{"formula": "YIn2N3", "sg": "P-3m1", "xc": "rSCAN", "atomic volume [Å^3/atom]": 13}
{"formula": "CsMn2P2", "sg": "I4/mmm", "expt.": "volume = 23.87 Å³/atom (diffraction)", "xc": "GGA-PBE", "atomic volume [Å^3/atom]": 22}
{"formula": "titanium(IV) oxide-B", "expt.": "TiO2 (P42/mnm): volume = 10.39 Å³/atom (diffraction)", "xc": "SevenNet-0 (machine-learned potential)", "atomic volume [Å^3/atom]": 12}
{"formula": "BGaIn2N4", "sg": "Pm", "xc": "r²SCAN", "atomic volume [Å^3/atom]": 12}
{"formula": "AlBNSb", "sg": "Cm", "xc": "GGA-PBEsol", "atomic volume [Å^3/atom]": 16}
{"formula": "ordered CoNiSi0.5Ge0.5", "sg": "Pm", "xc": "GGA-PBEsol", "atomic volume [Å^3/atom]": 11}
{"formula": "wurtzite GaP", "sg": "P63mc", "expt.": "GaP (F-43m): volume = 20.24 Å³/atom (diffraction)", "xc": "PET-OMAD-S+D3(BJ) (machine-learned potential)", "atomic volume [Å^3/atom]": 20}
{"formula": "ordered SnSi1.5Ge0.5C2", "sg": "P3m1", "case": "under biaxial strain of -0.75% in the (0001) plane", "xc": "rev-vdW-DF2", "atomic volume [Å^3/atom]": 14}
{"formula": "dilithium carbonate", "sg": "C2/c", "expt.": "volume = 9.74 Å³/atom (diffraction)", "xc": "PET-OMat-S (machine-learned potential)", "atomic volume [Å^3/atom]": 9}
{"formula": "GaB5N3P3", "sg": "P3m1", "xc": "rev-vdW-DF2", "atomic volume [Å^3/atom]": 10}
{"formula": "B7N8Sc", "sg": "Pmm2", "xc": "PBE+D3(BJ)", "atomic volume [Å^3/atom]": 10}
{"formula": "tetragonal silver monoiodide", "sg": "P4/nmm", "expt.": "AgI (P6mm): volume = 34.45 Å³/atom (diffraction)", "xc": "PET-MAD-S 1.6+D3(BJ) (machine-learned potential)", "atomic volume [Å^3/atom]": 31}
{"formula": "ordered Zr0.5Ti0.5O2", "sg": "C2/m", "case": "under biaxial strain of +1.5% in the (010) plane", "xc": "GGA-PBEsol", "atomic volume [Å^3/atom]": 13}
{"formula": "ordered In0.5Ga0.5P", "sg": "Cm", "case": "pressurized to 2 GPa", "xc": "GGA-PBEsol", "atomic volume [Å^3/atom]": 22}
{"formula": "silicon diphosphate", "sg": "P63/m", "case": "initial space group P63/m", "expt.": "SiP2O7 (P21/c): volume = 10.88 Å³/atom (diffraction)", "xc": "PBE+D3(BJ)", "atomic volume [Å^3/atom]": 12}
{"formula": "GeSbSe", "sg": "Pnna", "xc": "PET-OMAD-S+D3(BJ) (machine-learned potential)", "atomic volume [Å^3/atom]": 27}